Computed values

Compound; Space group; Case; Functional; Result; measured
AlInSc₆N₈; P-42m; neutral Sc vacancy (site 3 of 3), 32 atoms per supercell; DFT-PBEsol; "computed widest DOS gap near the Fermi level EF 2.028 eV; computed gap between the highest occupied and lowest unoccupied levels 0.000 eV"; -
Cd₃Mg₂Te₅; Cm; substitutional Mn on the Cd site (site 1 of 3), 1 of 9 replaced; r²SCAN50; "computed widest DOS gap near the Fermi level EF 4.535 eV; computed gap between the highest occupied and lowest unoccupied levels 4.535 eV; total magnetic moment per cell 5 μ_B; highest spin magnetic moment among all atomic sites 4.625 μ_B"; Cd0.6Mg0.4Te (alloy, F-43m): band gap = 2.35 eV (film, 5 K)
hexagonal K3Bi; P63/mmc; Te substituting for Bi, 1 in 6; DFT-r2SCAN; "computed widest DOS gap near the Fermi level EF 0.231 eV; computed gap between the highest occupied and lowest unoccupied levels 0.000 eV"; -
tetragonal SrTiO3; I4/mcm; -; vdW-DF3-opt2; "computed widest DOS gap near the Fermi level EF 2.007 eV; computed gap between the highest occupied and lowest unoccupied levels 2.007 eV"; band gap = 3.22 eV (perovskite, single crystal, 8 K, photoluminescence)